Crystal  Symmetry  System  experiment  Functional  Result
tetragonal Au2O2Sr  No. 141  -  -  GW (G0W0@PBEsol)  computed band gap Eg 2.09 eV
C27H22N2O  P-1  at 1 GPa  C27H22N2O (P-1): a = 7.498, b = 10.505, c = 12.782 Å (single crystal, 110 K, single-crystal X-ray diffraction, on the paper's own axes)  rVV10  length of lattice vector a 7.106 Å; unit-cell edge length b 10.23 Å; lattice constant c 12.57 Å; ρ_calc 1.489 g/cm³; average nearest-neighbour interatomic distance 1.150 Å; smallest first-neighbour distance of carbon 1.082 Å